DFT results

crystal & symmetry & case & functional & remark & computed bandgap [eV] & experiment \\
\hline
Ba2 In2 Se5 & Pbca & - & HSEsol & - & 2.33 & - \\
vacancy-ordered double perovskite rubidium hexabromotellurate(IV) & Fm-3m & on the r2SCAN+rVV10 structure & B3LYP & - & 2.82 & band gap 2.19 eV (experimental optical value tabulated in a review) \\
Rb2AgVS4 & Fddd & on the r2SCAN+rVV10 structure & HSE06 & - & 2.36 & - \\
Er2CdS4 & Fd-3m & - & PBE0 & 4f levels left out & 2.78 & optical gap 1.8 eV (spinel, approximate, optical absorption) \\
Br2 Hg3 Se2 & C2/m & on the r2SCAN+rVV10 structure & r2SCAN0 & - & 3.24 & band gap 2.22 eV (direct) \\
Li2 Se4 Sn1 Zn1 & Pc & - & optB88-vdW & - & 1.42 & band gap 2.0 eV (monoclinic) \\
B2 Cs1 Nb1 O6 & Pmn2_1 & on the r2SCAN structure & LC-ωPBE & - & 10.35 & - \\
B1 Li1 O3 Sr1 & P2_1/c & on the r2SCAN structure & B3LYP & - & 6.64 & B1 Li1 O3 Sr1 (P21/c): optical gap 5.81 eV (powder, Gd-doped phosphor study, sol-gel, diffuse reflectance) \\
Cu2ZnGeSe4 (CZGeSe) & I-4 & - & r2SCAN0 & - & 2.13 & band gap 1.38 eV (powder, diffuse reflectance) \\
O1 S6 Sn2 Sr2 Zn1 & P-42_1m & on the r2SCAN structure & CAM-B3LYP & - & 5.88 & band gap 3.52 eV (tetragonal) \\
RbPSe6 & Pca21 & on the r2SCAN+rVV10 structure & CAM-B3LYP & - & 5.30 & - \\
α-dilithium oxide & - & on the r2SCAN structure & PBE0 & - & 7.39 & band gap 8.0 eV \\
gaspéite (nickelous carbonate) & - & - & r2SCAN & - & 3.07 & - \\
ZnBr2 (zinc(II) bromide) & I4_1/acd & - & vdW-DF2 & - & 2.52 & - \\
Tl2O3 (dithallium trioxide) & Ia-3 & - & revTPSS & - & 0.00 & band gap 1.4 eV \\
orthorhombic germanium(II) selenide & - & on the r2SCAN+rVV10 structure & G0W0@PBE & - & 1.41 & band gap 1.13 eV (single crystal, room-temperature absorption) \\